DFT results

[DFT-r2SCAN] GeSiC2 (space group R3m), +0.5% uniaxial strain along [0001]: volume = 11.7 Å3/atom
[DFT (LDA)] ordered Hg0.25Zn0.75S (space group Cm, monoclinic), at 0.5 GPa: volume = 20.2 Å3/atom
[DFT-HSE06] NaAgTe (space group P4/nmm, tetragonal): volume = 25.8 Å3/atom
[SevenNet-0 (machine-learned potential)] Mg2ZrPt4Ge (space group P4/mmm, tetragonal): volume = 16.6 Å3/atom
[SevenNet-0 (machine-learned potential)] Sr3VPO8 (space group R3m): volume = 14.0 Å3/atom
[PET-OMAD-S (machine-learned potential)] Sc2O3 (space group R-3, rhombohedral): volume = 12.2 Å3/atom; vs experiment: Sc2O3 (Ia-3): volume = 11.89 Å³/atom (296 K, diffraction)
[r²SCAN+rVV10] SrBi2S4 (space group R-3m): volume = 26.5 Å3/atom
[r²SCAN+rVV10] Ge2RuNbO6 (space group R3, rhombohedral): volume = 13.8 Å3/atom
[PET-OMat-S (machine-learned potential)] ordered Hf0.25Ti0.75C (space group Cmmm, orthorhombic): volume = 10.8 Å3/atom
[DFT-r2SCAN] MgCuZnCdSe4 (space group I-4): volume = 24.4 Å3/atom
[DFT-r2SCAN] CsRbMg2P2 (space group P4mm, tetragonal): volume = 28.1 Å3/atom
[DFT-HSE06] La4Ni4As2SbP (space group Imm2): volume = 20.8 Å3/atom